## tetragonal GdMnInO₄ in I4mm
DFT (PBEsol) results
magnetic moment per atom: 1.5 μ_B/atom

## cubic CeMg in Pm-3m, +0.8% uniaxial deformation along [001]
PW91 results
volume: 28 Å3/atom
experiment: unstrained CeMg (Pm-3m): volume = 29.61 Å³/atom (diffraction)

## GaP in R-3m
r²SCAN+D3(BJ) results
harmonic average of the effective mass of holes over crystal directions: 0.236 m_e
experiment: GaP (zincblende, F-43m): hole mass = 0.5 m_e (300 K)

## CoNiCu2 in P4mm
DFT (PBEsol) results
volume: 11 Å3/atom

## SrPbTiSnO6 in P4/nmm
DFT (PBE) results
volume: 13 Å3/atom

## tetragonal Sr₂AlTaO₆ in P4/mmm, -1% uniaxial deformation along [100]
DFT (PBEsol) results
remark: doubtful
calculated energy gap: 1.1 eV

## monoclinic Si₂Ge₂SSe₇ in Cm
r²SCAN+rVV10 results
remark: doubtful
DOS near EF (about ±0.4 eV): 0.162 states/eV per atom

## monoclinic Ti₄GeSi₇ in C2, -1.2% uniaxial deformation along [001]
DFT (PBE) results
maximum first-shell bond length around germanium: 2.820 Å
mean transverse strain ε_trans: 0.219 %

## Nowotny–Juza LiZnN, biaxially strained by -0.8% in the (110) plane
CHGNet 0.3.0 (machine-learned potential) results
volume: 10 Å3/atom
experiment: unstrained LiZnN (F-43m): volume = 9.67 Å³/atom (diffraction)

## trigonal Ga₃B₃N₄P₂ in P3m1, P = 1.5 GPa
rev-vdW-DF2 results
cell parameter a: 2.807 Å
c: 20.33 Å
D_calc: 4.304 g/cm3
avg. NN distance rNN: 1.877 Å
minimum distance from N to its nearest neighbors: 1.621 Å
maximum first-shell bond length around nitrogen: 1.866 Å

## bct C in I4/mmm
r2SCAN meta-GGA results
calculated lowest direct bandgap: 4.954 eV
experiment: C (diamond, Fd-3m): smallest direct gap = 7.3 eV (Γ25'v to Γ15c)

## hexagonal HfSiC₂ in P6₃mc
DFT (PBEsol) results
me*: 0.51 m_e

## monoclinic ZrTi₃Si₄ in Pm, P = 4 GPa
DFT-LDA results
volume: 15 Å3/atom

## thortveitite-type Mg₂As₂O₇
r2SCAN meta-GGA results
volume: 12 Å3/atom
experiment: volume = 11.77 Å³/atom (diffraction)

## rhombohedral SiSn in R3m
revTPSS results
remark: doubtful: it includes the strain energy of another functional's geometry
E_form: 0.2 eV atom⁻¹

## monoclinic MoWTe₄ in C2/m
rVV10 results
volume: 27 Å3/atom

## Pt3PdGeSi3 in Pm
PET-OMat-S (machine-learned potential) results
E_form: -0.6 eV atom⁻¹

## tetragonal TiNbO₄ in P-4m2, P = 3 GPa
r2SCAN meta-GGA results
DOS near EF (about ±0.2 eV): 0.569 states/eV per atom
DOS spin polarization near EF: 97.24 %
largest on-site spin moment: 0.422 Bohr magnetons

## rhombohedral ErTaP₂Cl₂ in R-3m, P = 6 GPa
DFT (PBE) results
volume: 19 Å3/atom

## monoclinic AgAlW₂O₈ in C2/c
PET-MAD-S 1.6 (machine-learned potential) results
softest optical mode frequency at q = 0 (negative if unstable): 66.60 cm-1

## monoclinic HfZrO₄ in Pc
DFT (PBEsol) results
volume: 11 Å3/atom

## tetragonal LaIrSi₃ in I4mm
RPBE results
volume: 19 Å3/atom
experiment: volume = 17.99 Å³/atom (diffraction)

## rhombohedral Sc₂InGaS₆ in R3
vdW-DF-cx results
C13: 60.79 GPa
C33: 115.4 GPa
C44: 26.47 GPa
Poisson's ratio (Voigt–Reuss–Hill average): 0.353
longitudinal sound speed in the polycrystalline material: 5.663 km s⁻¹
speed of sound (shear waves, polycrystal): 2.696 km s⁻¹

## tetragonal CdZnSe₂ in P-4m2
HSE06 hybrid DFT results
calculated energy gap: 2.0 eV
experiment: CdZnSe2 (alloy, F-43m): band gap = 2.1 eV (experimental value quoted from Adachi's 2009 compilation)